## InTi3 [Pmmn]
PBEsol results
atomic volume: 17.5 Å^3/atom

## chalcopyrite AgAlSe2 [I-42d], -2% uniaxial strain along [100]
PET-OMAD-S (machine-learned potential) results
atomic volume: 24.0 Å^3/atom
lab value: unstrained AgAlSe2 (I-42d): volume 23.83 Å³/atom (diffraction)

## Ir2YCa [P4/mmm]
PBEsol results
compression modulus: 111 GPa

## Cs5F4Cl [C2/m]
PET-MAD-S 1.6 (machine-learned potential) results
lowest zone-center optical phonon frequency (negative if imaginary): 38.22 cm-1